zinc-blende CdTe [F-43m]
functional: PET-OMat-S (machine-learned potential)
volume per atom: 36.4 Å^3/atom
experiment: volume = 34.01 Å³/atom (diffraction)

ordered SnS<sub>0.5</sub>Se<sub>1.5</sub> [Pm, no. 6]
functional: PET-MAD-S 1.6+D3(BJ) (machine-learned potential)
volume per atom: 25.3 Å^3/atom

Sb<sub>2</sub>S<sub>3</sub> [R-3m, no. 166], two-dimensional crystal, 2 ML
functional: PBE+D3(BJ)
VBM depth below vacuum: 5.59 eV

SrHfSbBi [R3m, no. 160]
functional: PET-MAD-S 1.6 (machine-learned potential)
min. optical phonon freq. at Γ (imag. as negative): 89.69 cm^-1

BaSbCl(0 1 0) [Cc, no. 9], 5.3-Å-thick slab
functional: WC
remark: doubtful: the cells may differ in a second way, such as a distortion that only some of them made, so their differences needn't come from the stated change
electron work function: 3.52 eV

ZrSi<sub>2</sub>, (001) slab, ca. 9 Å thick, outermost zirconium exchanged for hafnium
functional: GGA-PBE
electron work function: 4.37 eV

ordered Sn<sub>0.5</sub>Ge<sub>2.5</sub>N<sub>4</sub> [I-4, no. 82]
functional: GGA-PBEsol
remark: doubtful
direction-averaged hole mass m<sub>h</sub> (harmonic mean): 1.572 mₑ

double perovskite Sr<sub>2</sub>NiWO<sub>6</sub> [I4/m, no. 87]
functional: GGA-PBE
remark: not the ground state
volume per atom: 12.5 Å^3/atom
experiment: volume = 12.22 Å³/atom (diffraction)

ordered In<sub>0.75</sub>Ga<sub>0.25</sub>Se [P3m1, no. 156], neutral selenium vacancy defect (site 3 of 4), cell size N<sub>atoms</sub> = 32
functional: HSE06@PBE
remark: doubtful: the step to a band edge, which was taken from another method's bands, may not hold here
computed width of the largest electronic gap close to E<sub>F</sub>: 0.809 eV
computed E<sub>LUMO</sub> − E<sub>HOMO</sub>: 0.809 eV

Cu2Sb-type MnAlGe [P4/nmm]
functional: GGA-PBEsol
volume per atom: 14.4 Å^3/atom
experiment: volume = 15.15 Å³/atom (diffraction)

SiC [Ama2], (100) surface, 5.7 Å film
functional: AM05
remark: doubtful: it includes the strain energy of another functional's geometry
surface formation energy: 0.26 J/m2
experiment: SiC (hexagonal, P63mc): mean surface energy = 3 J/m²

NbW3S8 [Pmm2], neutral W vacancy (site 1 of 3), 24-atom cell, from the pure elements
functional: MACE-MPA-0 (machine-learned potential)
remark: doubtful: it includes the strain energy of another functional's geometry
energy of formation: 4.40 eV

TiNbSi<sub>4</sub>(1 1 0) [F222, no. 22], 4.1-Å-thick slab
functional: SevenNet-0 (machine-learned potential)
surface formation energy: 1.51 J/m2

beta-tin Si [I41/amd], (001) surface, 16.5 Å film
functional: r²SCAN
electron work function: 4.38 eV
experiment: Si (Fd-3m): work function = 4.85 eV (single crystal, (001) face, 2x1 reconstructed clean surface)

K4Cl3Br [R-3m], Ba substituting for K (next to 6 Cl), under +1% of biaxial strain in the (0001) plane ({111} on the underlying cubic axes), 1 in 16
functional: PET-MAD-S 1.6 (machine-learned potential)
substitution energy: -0.59 eV

AgGaNBr(11-20) [R3m, no. 160], 5.0-Å-thick slab
functional: r²SCAN
electron affinity χ: 4.74 eV